Computed values

GeSi3C3Sn (P3m1), (11-20) surface, 6.8 Å film | DFT-PBE | surface energy per unit area: 0.81 J/m^2
MgZnSe2 (P3m1), In substituting for Zn, 1 in 9 | DFT-PBE (remark: doubtful) | total spin magnetic moment of the cell: 0.500 μ_B | max. atomic spin moment ms: 0.098 μ_B
monoclinic strontium tin sulfide (SrSnS₂) (P2₁/c), (010) facet, 11.7 Å film | DFT-PBEsol | electron affinity χ: 2.44 eV
cubic Si₇C (P-43m) | GFN1-xTB (tight binding) | K0: 106 GPa
Al2PAs (P3m1) | HSE06@PBE | computed band gap: 2.39 eV
CdZnAlGa3O8 (R3m) | PBEsol+U (remark: doubtful) | hole effective mass mh* harmonically averaged over directions: 1.053 m_e
hexagonal cesium rubidium magnesium chloride (CsRbMg₂Cl₆) (P-6m2) | DFT-PBE | maximum zone-centre vibrational frequency of the computational cell: 364.4 cm^-1 | mixing enthalpy with respect to P63/mmc CsMgCl₃ and P63/mmc RbMgCl₃: 1.470 meV per atom | hole effective mass mh* harmonically averaged over directions: 2.086 m_e | VRH shear modulus G: 4.05 GPa | VRH Young's modulus: 11.09 GPa
AgCl, (001) film, about 11 Å thick, with Na for the outermost Ag | DFT-r2SCAN | ionisation energy: 5.04 eV
trigonal manganese platinum telluride (MnPtTe₂) (P-3m1), (10-10) facet, 7.4 Å film | DFT-PBE | surface energy per unit area: 0.22 J/m^2
FeB-type TiSi (Pnma) | DFT-PBE | volume: 14.9 A^3/atom
ST12 Ge, (001) facet, 5.4 Å film, hydrogen-capped | DFT-PBE | ionisation energy: 5.22 eV
rhombohedral aluminum oxide (Al₂O₃) (R3m), N-for-O substitution (site 2 of 3), under -2% of biaxial strain in the (0001) plane, 8.33% N | DFT-PBE | a-axis lattice constant: 2.980 Å
Al5P4As (R3m), (11-20) surface, 7.9 Å film | HSEsol | computed minimum direct band gap: 2.216 eV
orthorhombic magnesium zinc oxide (MgZn₂O₃) (Cmc2₁) | HSE06@PBE | computed band gap: 3.25 eV [expt.: MgZn2O3 (alloy, P63mc): band gap = 3.99 eV (film, optical transmission)]
Ga2AlN3 (I-4m2), neutral N vacancy (next to 2 Al and 2 Ga), 30-atom cell | DFT-PBE | mean outward NN displacement Δr around the defect: -0.029 Å | greatest distance moved by any host atom: 0.108 Å
monoclinic ordered Sb₂Se₁.₅Te₁.₅ (Cm) | rSCAN | density of electronic states g(E) within roughly 0.4 eV on either side of the Fermi level: 0.241 states/eV per atom
MgCd2Zn3O6 (C2) | PBE+D3(BJ) | hole effective mass mh* harmonically averaged over directions: 0.450 m_e | VRH shear modulus G: 27.37 GPa | VRH Young's modulus: 76.24 GPa | maximum zone-centre vibrational frequency of the computational cell: 538.5 cm^-1 | Poisson's ratio (Hill): 0.393 | polycrystalline longitudinal sound velocity: 5.281 km s⁻¹
hexagonal intermetallic CoCuSn (P6₃/mmc), (11-20) facet, 6.4 Å film | DFT-PBEsol | electron work function: 4.60 eV
cubic Na₃Bi, neutral Bi vacancy, 32-atom cell | DFT-r2SCAN | total spin magnetic moment of the cell: 1 μ_B | max. atomic spin moment ms: 0.029 μ_B
tetragonal magnesium tantalum niobium oxide (MgTaNbO₆) (P-42₁m) | DFT-HSE06 | computed maximum bandgap in the neighbourhood of the Fermi energy: 3.820 eV | computed energy gap between occupied and unoccupied states: 3.820 eV
gallium oxide (Ga₂O₃), (100)-oriented film, about 12 Å thick | HSE06@PBE | computed minimum direct band gap: 3.968 eV
scheelite ZrGeO₄, (001) facet, 10.5 Å film | LAK | ionisation energy: 7.89 eV
tetragonal In₄AlP₄Sb (I-4) | DFT-PBEsol | elastic stiffness c13: 51.06 GPa | elastic stiffness c33: 93.76 GPa | elastic stiffness c44: 42.06 GPa
ZrNiGe2 (Pmn21), (100) surface, 5.9 Å film | DFT-PBEsol | avg. NN distance rNN: 2.500 Å | separation of the film's two opposite outermost atomic planes: 4.319 Å | shortest interatomic distance: 2.321 Å
MgSnPbBr6 (P312) | DFT-PBEsol | mass per unit volume: 4.917 g/cm^3 | avg. NN distance rNN: 2.759 Å | a-axis lattice constant: 7.168 Å | unit-cell edge length c: 6.297 Å | Sn–neighbour distance averaged over the 6 closest atoms: 2.962 Å | Pb–neighbour distance averaged over the 6 closest atoms: 3.005 Å
orthorhombic scandium cobalt silicide (ScCoSi) (Pnma), (010) facet, 7.9 Å film | DFT-PBEsol | surface energy per unit area: 2.31 J/m^2
trigonal ordered ZnS₀.₅Se₀.₅ (P3m1), (11-20) facet, 5.8 Å film | DFT-PBEsol | electron affinity χ: 3.52 eV
L12 TiPt3 (Pm-3m), (111) surface, 13.5 Å film | DFT-PBEsol | surface energy per unit area: 1.99 J/m^2
hexagonal indium sulfide (InS) (P6₃/mmc), nanosheet, 2 layers | RPBE+D3(BJ) | ionisation energy: 6.17 eV
trigonal W₂Mo₂Se₃Te₅ (P3m1), neutral Se vacancy (site 2 of 3), 36-atom cell | rev-vdW-DF2 | mean outward NN displacement Δr around the defect: -0.029 Å | greatest distance moved by any host atom: 0.039 Å
cubic calcium tin selenide (CaSn₃Se₄) (Pm-3m) | DFT-PBEsol | volume: 26.2 A^3/atom
monoclinic sodium zinc hafnium oxide (Na₂ZnHfO₄) (C2/m), (010) facet, 6.3 Å film | SevenNet-l3i5 (machine-learned potential) | surface energy per unit area: 1.17 J/m^2